Computed values

1. zirconium titanate in P-3m1: r2SCAN meta-GGA theoretical E_gap 3.94 eV; vs experimental value: ZrTiO4 (alloy, Pbcn): band gap = 3.65 eV (diffuse reflectance at room temperature)
2. HfZr2TiN4 in P2/m: DFT (PBE) theoretical E_gap 0.00 eV
3. zinc-blende aluminum nitride: GW (G0W0@PBE) theoretical E_gap 4.72 eV; vs experimental value: band gap = 5.34 eV (zinc blende, indirect)
4. MoWSSe3 in P3m1, -1.5% uniaxial strain along [0001]: GW (G0W0@PBE) (remark: doubtful) theoretical E_gap 1.23 eV
5. Cs2Pb2Cl3Br3 in Pmm2: HSE06@PBE theoretical E_gap 2.40 eV; vs experimental value: CsPbBr1.5Cl1.5 (alloy, Pnma): band gap = 2.6 eV (diffuse reflectance)
6. Ba6N2PSb in P4/mmm: WC theoretical E_gap 0.00 eV
7. RuIrO4 (ruthenium iridium oxide) in P-421m, ε_biax = -1.5% in the (110) plane: BLYP theoretical E_gap 0.00 eV
8. fluorite-type cobalt disilicide in Fm-3m, ε_biax = -0.8% in the (001) plane: r2SCAN meta-GGA theoretical E_gap 0.00 eV
9. RbBe2BO3F2 in R32: HSE06@PBE theoretical E_gap 7.92 eV; vs experimental value: optical gap = 7.75 eV (UV absorption edge)
10. titanium orthosilicate in P-6m2: HSE06 hybrid DFT theoretical E_gap 5.45 eV
11. titanium trisulfide in P21/m: r2SCAN+rVV10 theoretical E_gap 0.49 eV; vs experimental value: band gap = 0.9 eV (77 K, photocurrent spectroscopy)
12. Fe5CoTe6 (iron cobalt telluride) in P-3m1: r2SCAN meta-GGA theoretical E_gap 0.00 eV
13. Pb4SiIBr3 in P-43m, in the Ca4SiIBr3 lattice: DFT-LDA theoretical E_gap 0.00 eV
14. SnGe3HfSiP8 in Pm: DFT (PBE) theoretical E_gap 0.00 eV
15. In2SeS in Cm: HSE06@PBE theoretical E_gap 1.16 eV
16. MgCdHfGeO6 in R3: PBE0@PBE theoretical E_gap 5.45 eV
17. I-gold(I) bromide, ε_biax = +3% in the (001) plane: r2SCANh theoretical E_gap 2.71 eV
18. tetragonal barium titanate, +1.6% axial strain along [001] at fixed cross-section: GW (G0W0@PBE) theoretical E_gap 3.35 eV; vs experimental value: unstrained BaTiO3 (P4mm): band gap = 3.1 eV (powder, diffuse reflectance)
19. cesium hexafluorosilicate in Fm-3m, in the Rb2SiF6 lattice: HSE06@PBE theoretical E_gap 9.82 eV
20. h-yttrium orthoferrite in P63/mmc, spin-paired calculation: HSEsol theoretical E_gap 0.00 eV; vs experimental value: YFeO3 (Pnma): band gap = 2.58 eV
21. magnesium orthosilicate in P-3m1, uniaxial strain ε = -1% along [0001]: DFT-LDA theoretical E_gap 4.96 eV; vs experimental value: unstrained Mg2SiO4 (forsterite, Pnma): band gap = 8.4 eV (single crystal)
22. Cs2PdF6 (cesium palladium fluoride) in Fm-3m: HSEsol theoretical E_gap 4.45 eV
23. RuGe (ruthenium germanide) in P63/mmc, atoms initially in the NiAs-type arrangement: SCAN theoretical E_gap 0.00 eV; vs experimental value: RuGe (B20 cubic, P213): band gap = 0.15 eV (ceramic, electrical resistivity)
24. monoclinic hafnium oxide in P21/c: DFT (PBEsol) theoretical E_gap 3.85 eV; vs experimental value: band gap = 5.8 eV (monoclinic)